Computed values

Task: estimate the EV93 result for LiBeAs (P63mc).
Answer: mean electronic dielectric constant ε∞ 10.80 and long-wavelength index of refraction (isotropic average) 3.286

Q: What does rigid-ion Morse (force field) give for cubic calcium metagermanate perovskite?
A: The G_VRH is 124.6 GPa, the VRH Young's modulus is 313.3 GPa, the elastic tensor component C11 is 334.4 GPa, the elastic tensor component C12 is 155.6 GPa, the elastic tensor component C44 is 155.6 GPa and the νH is 0.257.
Experimentally, CaGeO3 (Pnma) has a shear modulus of 109.5 GPa (ultrasonic interferometry with synchrotron X-rays).

Q: What does r²SCAN give for neutral Al on the Sb site (AlSb) in Zr4AlC2Sb (P-6m2, #187) (calculated in a cell of 32 atoms)?
A: The mean density of states in a window of roughly ±0.4 eV centred on EF is 0.355 states/eV per atom.

Task: estimate the HISS result for a (001)-cut slab of RuNiSi (ruthenium nickel silicide) (around 10 Å in thickness, indices relative to the ordered structure's axes, outermost Ni exchanged for Co) (remark: doubtful).
Answer: work function φ 4.53 eV

Task: estimate the r²SCAN+D3(BJ)-ATM result for t-zirconium oxide.
Answer: calculated maximum bandgap in the neighbourhood of the Fermi energy 4.605 eV and calculated HOMO-LUMO energy gap ΔEHL 4.605 eV
Experimentally, ZrO2 (P42/nmc) has a band gap of 5.8 eV (tetragonal).

Task: estimate the HSE06+D3(BJ) result for a Ge-on-O substitution (Ge_O) (site 5 of 5) in β-vanadia (1 out of 20) (remark: doubtful).
Answer: calculated maximum bandgap in the neighbourhood of the Fermi energy 1.023 eV
In experiments on undoped V2O5 (Pmmn), the band gap is 2.17 eV.

Q: What does r²SCAN give for intermetallic Sr5MgIn4 (P4/mmm, #123)?
A: The mean density of states in a window of roughly ±0.2 eV centred on EF is 0.520 states/eV per atom.

Q: What does r²SCAN give for an Al-on-Zn substitution (AlZn) in Sr2ZnO3 (strontium zinc oxide) (C2/c, #15) (1 out of 4)?
A: The unit-cell edge length a is 5.508 Å, the unit-cell edge length b is 11.06 Å, the cell parameter along the c axis is 11.96 Å, the mean distance between the dopant and its 4 nearest neighbours is 1.771 Å and the change in cell volume per atom is 0.465 %.

Q: What does rVV10 give for a Bi-on-Sn substitution (Bi_Sn) in VSnS2Se2 (P-3m1, #164) (1 out of 4)?
A: The mean density of states in a window of roughly ±0.4 eV centred on EF is 0.531 states/eV per atom, the spin polarisation near the Fermi level is 59.42 %, the net magnetic moment of the simulation cell (spin only) is 3.91 Bohr magnetons and the highest spin magnetic moment among all atomic sites is 1.206 Bohr magnetons.

Q: What does r²SCAN give for a neutral Bi-on-Sb antisite in BiSbAs2 (Pm) (32-atom cell)?
A: The mean density of states in a window of roughly ±0.4 eV centred on EF is 0.122 states/eV per atom.

Task: estimate the LDA result for Ni3Sb (nickel antimonide) (Pm-3m, #221).
Answer: mean density of states in a window of roughly ±0.2 eV centred on EF 0.909 states/eV per atom and ⟨vF⟩ 2.686 10⁵ m/s

Task: estimate the LDA result for the (010) surface of Y6GaTe5 (C2/m) (19.2 Å film).
Answer: work function φ 3.32 eV

Q: What does MACE-MPA-0 (machine-learned potential) give for intermetallic TiMo2 (I4/mmm, #139)?
A: The B0 is 224 GPa.

Q: What does HSE give for an intermetallic La2Rh2Pd(101) slab (P4/mbm, #127) (film 12.0 angstroms in thickness)?
A: The mean density of states in a window of roughly ±0.2 eV centred on EF is 0.283 states/eV per atom.

Q: What does r²SCAN give for Ba4Mg2RhCu (P-6m2)?
A: The mean density of states in a window of roughly ±0.4 eV centred on EF is 0.830 states/eV per atom.

Task: estimate the r²SCAN result for a S-on-N substitution (SN) in SrNbNO2 (Ima2, #46) (1 out of 6).
Answer: substitutional energy 0.69 eV

Task: estimate the r²SCAN result for Mg3Zn5O8 (R3m).
Answer: unit-cell edge length a 3.224 Å and cell parameter along the c axis 62.97 Å

Q: What does r²SCAN give for Ga3AlPN2As (Pm, #6)?
A: The enthalpy of formation is -0.50 eV/atom.

Q: What does GGA-PBEsol give for the neutral F interstitial (F_i) in hexagonal silver nickelate (P63/mmc, #194) (32-atom host supercell, chemical potentials taken from the elemental phases) (remark: doubtful)?
A: The energy of formation is 1.54 eV.

Task: estimate the GGA-PBEsol result for intermetallic Ta3TiMn8Al4 (Pm-3m, #221).
Answer: enthalpy of mixing ΔH_mix from the Fm-3m end members TiMn2Al and TaMn2Al 0.763 meV per atom

Task: estimate the r²SCAN+rVV10+SOC result for a Ta-on-Ti substitution (TaTi) in intermetallic TiNbCo4Al2 (P-4m2, #115) (1 out of 4).
Answer: mean density of states in a window of roughly ±0.4 eV centred on EF 0.779 states/eV per atom

Q: What does GGA-PBEsol give for a Na2TiTeO6(11-20) slab (R-3, #148) (film 8.1 angstroms in thickness)?
A: The specific surface energy is 1.08 J/m2.

Task: estimate the MS0 result for intermetallic Co4Ni6CuRu (I4/mmm, #139).
Answer: net magnetic moment μ 1.09 Bohr magnetons per atom

Task: estimate the GGA-PBEsol result for an intermetallic FeCoPt(100) slab (Imm2, #44) (film 5.3 angstroms in thickness).
Answer: net magnetic moment μ 1.73 Bohr magnetons per atom